Calculated properties

At the GW (G0W0@r2SCAN) level, Rb2PdSe2 in Immm (keeping the Cs2PdSe2 lattice) shows a computed band-gap energy of 2.1 eV.
When unstrained ZnSe (zincblende, F-43m) is measured, the band gap is 2.7 eV (298 K). According to hybrid DFT (HSE06), zinc-blende ZnSe in F-43m (+5.4% shear strain between [110] and [001]) has a computed band-gap energy of 2.2 eV.
According to hybrid DFT (HSE06), CdZn2TeSe2 in Cm has a computed band-gap energy of 1.9 eV.
According to r2SCANh, CsNaSn2O3 in C2 has a computed band-gap energy of 2.6 eV.
According to DD-RSH-CAM, orthorhombic BeSiN2 in Pna21 (+1.6% biaxial strain in the (001) plane, other dimensions held) has a computed band-gap energy of 7.6 eV.
According to mTASK, InAl4Sb3As2 in R3m has a computed band-gap energy of 1.6 eV.
According to DSH, Rb3InH6 in Fm-3m (keeping the Rb3RhH6 lattice) has a computed band-gap energy of 4.7 eV.
At the DD-RSH-CAM level, MgAlInSe4 in Imma shows a computed band-gap energy of 2.2 eV.
At the DD-RSH-CAM level, Mg2Cd3ZnSe6 in C222 shows a computed band-gap energy of 2.8 eV.
At the hybrid DFT (HSE06) level, HfTaGaC in P-3m1 shows a computed band-gap energy of 0.0 eV.
At the M05-2X level, Ca4AsPO in I4mm shows a computed band-gap energy of 4.3 eV.
In the lab, CdHgC4N4S4 (I-4) shows a band gap of 3.27 eV. At the hybrid DFT (HSE06) level, CdHgC4N4S4 in I-4 shows a computed band-gap energy of 3.6 eV.